* BaHfSb2O8 (space group C2/m, monoclinic), (001) plane strained biaxially by -0.75%: PBEsol average volume per atom 17 Å³ per atom
* Sr2Ni2CP2 (space group C2/m): MACE-MPA-0 (machine-learned potential) lowest zone-center optical phonon frequency (negative if imaginary) 33.14 cm⁻¹
* VNi5 (space group F-43m, cubic), cell parameters taken from TaNi5: PBEsol computed band gap Eg 0.0 eV
* Pt4NiGa (space group Cmmm), spins ferromagnetic: TM (remark: doubtful: it includes the strain energy of another functional's geometry) E_form -0.4 eV/atom
* MoRu4Co3 (space group Cmm2), at 1.5 GPa: PBEsol total magnetic moment per atom 0.2 Bohr magnetons per atom
* ZrWN2 (space group P-6, hexagonal), (0001) plane strained biaxially by -3%: LAK computed band gap Eg 0.0 eV
* Cd7BeS6Se2 (space group P3m1, trigonal), (11-20) plane strained biaxially by +2%: MACE-MPA-0 (machine-learned potential) E(ε) − E(0) 5.008 meV/atom, average of the two in-plane principal stresses (tension taken as positive) 1.588 GPa
* HfW3N2 (space group P4mm, tetragonal): r2SCAN C33 545.6 GPa, C44 147.4 GPa, ν (Hill average) 0.271, polycrystalline longitudinal sound velocity 5.722 km/s, transverse elastic wave velocity in the polycrystal 3.206 km/s, Debye characteristic temperature from elastic data 456.9 K
* Bi8Te3 (space group R-3m, rhombohedral), -1% uniaxial deformation along [0001]: rev-vdW-DF2 E(ε) − E(0) 0.328 meV/atom, σ (uniaxial, tension positive) -0.296 GPa
* Sr2Ag2Bi2Se3S3 (space group Pm): r2SCAN lattice constant a 8.537 angstrom, cell parameter along the b axis 4.159 angstrom, length of lattice vector c 9.121 angstrom, density 6.023 g/cm3, mean nearest-neighbour (NN) spacing 2.779 angstrom, cell angle beta (conventional cell) 103.5 degrees
* NbV4Pd5 (space group P4/mmm): BEEF-vdW E_form -0.1 eV/atom
* HgZn3S4 (space group P3m1), -1% biaxial strain in the (0001) plane: GW (G0W0@r2SCAN) computed band gap Eg 1.9 eV
* FeTe3 (space group P21/m): optB88-vdW computed band gap Eg 0.0 eV
* RuPdGe2Si2 (space group R-3m): SCAN electronic DOS in a window of about ±0.2 eV centered on the Fermi energy 0.395 states/eV per atom
* B2 FeAl, +3% shear deformation between [001] and [110]: HSE06 (remark: doubtful: the cells may be in different spin or electronic states, so their differences needn't come from the stated change) total magnetic moment per atom 0.5 Bohr magnetons per atom
* MnPdO4 (space group P21/c): r2SCAN average volume per atom 10 Å³ per atom
* Mn3FePd2Ni6 (space group Pmm2): MACE-MPA-0 (machine-learned potential) Voigt–Reuss–Hill shear modulus 79.17 GPa, Young's modulus (Voigt–Reuss–Hill average) 204.5 GPa, ν (Hill average) 0.292, polycrystalline longitudinal sound velocity 5.567 km/s, transverse elastic wave velocity in the polycrystal 3.019 km/s, Debye characteristic temperature from elastic data 431.9 K
* Ac2SeTeBr2 (space group P-3m1): M06-SX electron effective mass m* 0.28 m₀
* TlLiHgTe2 (space group I-4m2, tetragonal): LC-ωPBE computed direct band gap 5.742 eV
* ZrAl3-type Pd3In: LAK (remark: doubtful: the average over energy may be far from the value at the Fermi level itself, and can even change the other way) electronic DOS in a window of about ±0.2 eV centered on the Fermi energy 0.237 states/eV per atom
* ordered AlP0.25As0.75 (space group Amm2, orthorhombic), cell parameters taken from Ga4PAs3: r2SCAN bulk modulus 82 GPa
* PtCu2Al3 (space group P-3m1, trigonal): PBEsol electronic DOS in a window of about ±0.2 eV centered on the Fermi energy 0.234 states/eV per atom
* Zr3Ti3Sn2Ge (space group P-62m, hexagonal): r2SCAN-L (remark: doubtful: it includes the strain energy of another functional's geometry) E_form -0.6 eV/atom
* inverse Heusler Mn2CoGe (space group F-43m), +1.2% uniaxial strain along [110]: r2SCAN total magnetic moment per atom 1.8 Bohr magnetons per atom [observed: unstrained Mn2CoGe (F-43m): saturation moment per atom = 0.7475 μB (polycrystal, 5 K, SQUID)]
* W2SnSe4Te2 (space group P3m1, trigonal): mBEEF computed band gap Eg 0.0 eV
* GaSb (space group Pa-3, cubic): PBEsol+D3(BJ) electronic DOS in a window of about ±0.4 eV centered on the Fermi energy 0.186 states/eV per atom
* YPd5Al2 (space group I4/mmm): r2SCAN E_form -1.0 eV/atom
* Sn2Hg6Se6TeS (space group Imm2): r2SCAN E_form -0.2 eV/atom
* Sc2Si2O7 (space group P2_1/c, monoclinic): vdW-DF-cx (remark: doubtful: it includes the strain energy of another functional's geometry) E_form -3.3 eV/atom
* Ti2Nb2FeAl7 (space group Imm2, orthorhombic): PET-OMat-S (machine-learned potential) average volume per atom 16 Å³ per atom
* LiFeBr2I2 (space group C2, monoclinic): MACE-MPA-0 (machine-learned potential) (remark: doubtful: it relaxed to a cell whose proportions differ from the given one's by over 8%) bulk modulus 7 GPa
* MnIrNiAl (space group Pmmm, orthorhombic): PBEsol density 10.83 g/cm3, mean nearest-neighbour (NN) spacing 2.544 angstrom, lattice constant a 3.186 angstrom, cell parameter along the b axis 3.968 angstrom, length of lattice vector c 4.038 angstrom, average nearest-neighbor distance at the 14-coordinate Ir site 2.726 angstrom